When CuCo3TaTi in #160 is calculated with DFT-HSE06, the density of states within about 0.2 eV of the Fermi level is 0.621 states/eV per atom. We ran DFT-PBEsol on ordered Mg0.375Cd0.25Zn0.375S in #8 (under 12 GPa) and found that its hole mass (harmonic mean over directions) is 0.566 m_e. We ran MACE-MPA-0 (machine-learned potential) on NbVTiN3 in #156 and found that its volume is 9.7 Å³/atom. When PdSrTe in #109 is calculated with DFT-r2SCAN (remark: doubtful: the gap is so narrow that the bands may be inverted), the hole mass (harmonic mean over directions) is 0.406 m_e. We ran optPBE-vdW on AlWZr2 in #123 and found that its bulk modulus is 127 GPa. We ran DFT-r2SCAN on IrMgKCl6 in #149 and found that its extinction coefficient at 193 nm is 1.276. We ran SG4 on V7Zn in I4/mmm and found that its volume is 13.1 Å³/atom. When ordered GaInSe1.5Te1.5 in #10 is calculated with vdW-DF3-opt1 (remark: doubtful: it relaxed to a cell whose proportions differ from the given one's by over 8%), the formation energy is -0.31 eV/atom. When CdCuNaS2 in #156 (under 3 GPa) is calculated with DFT-PBEsol (remark: doubtful: the gap is so narrow that the bands may be inverted), the hole mass (harmonic mean over directions) is 0.232 m_e. When Ir4CoAl5 in P4/mmm (+2.4% biaxial strain in the (001) plane) is calculated with DFT (LDA), the density of states within about 0.2 eV of the Fermi level is 0.297 states/eV per atom and the largest spin moment on one atom is 0.054 μB. When Ru4AgPt3 in #10 is calculated with PET-OMat-S (machine-learned potential) (remark: without LO-TO splitting), the highest zone-center phonon is 225 cm-1. We ran DFT-PBEsol on Ba3Ga4Ge2 in C2/m (+0.75% biaxial strain in the (001) plane) and found that its volume is 27.8 Å³/atom. When Ti2RuAl2 in R3m is calculated with SevenNet-0 (machine-learned potential), the formation energy is -0.36 eV/atom. When HfLaSbO6 in #149 (biaxially strained by +0.5% in the (11-20) plane) is calculated with MS1, the volume is 14.5 Å³/atom. When Ir7Cu in #225 (biaxially strained by -2% in the (001) plane) is calculated with r2SCAN+SOC (remark: doubtful: the average over energy may be far from the value at the Fermi level itself, and can even change the other way), the density of states within about 0.2 eV of the Fermi level is 1.103 states/eV per atom. When unstrained MoBaO4 (I41/a) is measured, the volume is 16.67 Å³/atom (298 K, diffraction). When scheelite-type MoBaO4 in #88 (uniaxial strain ε = -3% along [100]) is calculated with DFT-r2SCAN, the volume is 16.6 Å³/atom. When CO2 in P42/mnm (at 8 GPa) is calculated with LAK (remark: doubtful), the hole mass (harmonic mean over directions) is 1.912 m_e. When InGa2AlSb4 in Aem2 is calculated with optPBE-vdW, the reflectance at 589 nm is 42.84 %, the refractive index at 589 nm is 3.624, the extinction coefficient at 589 nm is 1.995, the refractive index at 193 nm is 0.726 and the extinction coefficient at 193 nm is 2.040. When ScSbSe3 in #11 (biaxially strained by +1.6% in the (001) plane) is calculated with r2SCAN+D3(BJ), the electron effective mass is 0.71 m_e. We ran DFT-r2SCAN on Ag3Pt5 in #38 (biaxially strained by -1% in the (001) plane) and found that its density of states within about 0.2 eV of the Fermi level is 0.745 states/eV per atom, its energy relative to the unstrained cell is 2.866 meV/atom and its mean in-plane stress, positive in tension is -2.839 GPa. When BaPbTa2O6 in P4/mmm (-1% biaxial strain in the (001) plane) is calculated with DFT-r2SCAN, the lattice constant a is 4.032 Å, the lattice constant c is 8.224 Å, the density is 9.965 g/cm³, the mean distance to the nearest neighbour is 2.191 Å, the shortest distance from Ta to its first shell of neighbours is 2.016 Å and the longest distance from Ta to its first shell of neighbours is 2.060 Å. We ran GLLB-SC on TaLi7O6 in #146 (biaxially strained by -0.5% in the (10-10) plane) and found that its hole mass (harmonic mean over directions) is 1.314 m_e. We ran DFT-HSE06 on NpCl3 in #176 (uniaxial ε_[0001] = +1.5%, ε⊥ = 0) and found that its largest spin moment on one atom is 3.950 μB. When HgMg2O3 in #10 (lattice parameters set to Mg2CdO3 values) is calculated with DFT-PBEsol, the calculated band gap is 0.00 eV. When NiPt5 in #65 is calculated with DFT-r2SCAN, the density of states within about 0.2 eV of the Fermi level is 1.308 states/eV per atom, the spin polarisation near the Fermi level is -32.08 % and the largest spin moment on one atom is 1.072 μB. When Ca2Mg2AgAu3Zn2 in C2 (on the lattice of Sr2Mg2AgAu3Zn2) is calculated with DFT-PBEsol, the density of states within about 0.2 eV of the Fermi level is 0.419 states/eV per atom. As measured, AgC2N3 (Pnma) has a volume of 14.53 Å³/atom (diffraction). We ran r2SCAN+D3(BJ) on AgC2N3 in #63 and found that its volume is 13.6 Å³/atom. We ran DFT-r2SCAN on Co2MgCa2 in #71 (remark: doubtful: it relaxed to a cell whose proportions differ from the given one's by over 8%) and found that its formation energy is 0.22 eV/atom. When AuCa2P in #160 is calculated with r2SCAN+D4, the hole mass (harmonic mean over directions) is 1.140 m_e. We ran SevenNet-l3i5 (machine-learned potential) on Zn2Pb5S5Se2 in Cm and found that its volume is 27.7 Å³/atom. We ran DFT-PBEsol on FeBa3Sb2O6 in #164 and found that its volume is 16.7 Å³/atom. When VTl2I5Br in #107 (lattice parameters set to Cs2VI5Br values) is calculated with DFT (LDA), the largest spin moment on one atom is 1.236 μB.